DFT results

Sc2Ni2Sn (Cmmm) | PET-OMat-S (machine-learned potential) | mean atomic volume 17.5 A^3/atom; vs observed: Sc2Ni2Sn (P4/mbm): volume = 17.00 Å³/atom (diffraction)